When potassium lanthanum hafnium oxide (KLaHf₂O₆) (space group No. 123) is calculated with DFT (PBE), the bulk modulus is 162 GPa.
We ran DFT (PBEsol) on strontium titanium tin oxide (Sr₂TiSnO₆) (space group No. 25) (at 5 gigapascals) and found that its longest Sn–neighbour distance in the first coordination sphere is 2.033 Å and its relative change in volume ΔV/V_0 is -2.955 %.
We ran DFT (PBEsol) on Ca₃GeSe₄ (space group No. 221) and found that its G_H is 33.70 GPa, its Hill Young's modulus E_H is 83.73 GPa, its elastic stiffness constant C11 is 127.2 GPa, its elastic stiffness constant C12 is 17.60 GPa and its elastic stiffness constant C44 is 24.07 GPa.
We ran DFT (PBEsol) on Pd3Co2NiSi3 (space group Pm) and found that its magnetization M is 0.09 μB per atom.
When a sheet of Bi2InSbSe6 is calculated with r2SCAN meta-GGA, the orientationally averaged effective hole mass (harmonic average) is 0.920 m0.
When niobium tin carbide (NbSnC₂) (space group No. 164) is calculated with DFT (PBEsol), the ΔE_f is 0.47 eV/atom.
We ran r2SCAN+rVV10 on scandium oxide (Sc₂O₃) (space group No. 160) and found that its energy relative to the Pna21 phase is 52.34 meV atom⁻¹.
We ran PET-OMAD-S (machine-learned potential) on Nb₂CN (space group No. 123) (biaxial ε_∥ = +1%, (001) plane) and found that its V/N is 10.9 A^3/atom.
When ordered Mg₀.₅Zn₀.₅O (space group No. 65) (biaxial ε_∥ = -1.6%, (001) plane) is calculated with rigid-ion Morse (force field), the V/N is 12.2 A^3/atom.
When cubic Cs3Sb (space group Fm-3m) is calculated with DFT (PBEsol) (remark: doubtful), the average high-frequency dielectric constant is 8.149 and the static refractive index n(0) averaged over directions is 2.855. In the lab, Cs3Sb (phase not stated) shows a refractive index of 1.98 (at 405 nm).
When Co2Ni3Si10 (space group I4/mmm) is calculated with r2SCAN meta-GGA, the V/N is 12.7 A^3/atom.
We ran DFT-LDA on a sheet of GeSb2S2Te2 (-1.6% biaxial strain in its plane) and found that its orientationally averaged effective hole mass (harmonic average) is 2.344 m0.
We ran r2SCAN meta-GGA on rocksalt CsF (space group No. 225) (at 1 gigapascals) and found that its calculated E_g (direct) is 6.155 eV.
When FePt intermetallic (space group No. 221) (in the FeNi lattice) is calculated with DFT (PBEsol), the magnetization M is 1.47 μB per atom. Experiment gives unstrained FePt (P4/mmm) a net moment of 1.7 μB/atom.
We ran DFT (PBE) on ordered Sc₀.₇₅In₀.₂₅N (space group No. 221) (remark: doubtful) and found that its bulk modulus is 188 GPa.
When NaNbO3 (space group Pm-3m) is calculated with HSE06@PBE, the calculated E_g is 3.53 eV. Experimentally, it has an optical gap of 3.29 eV (cubic, powder, polymerised gel synthesis, UV-visible absorption).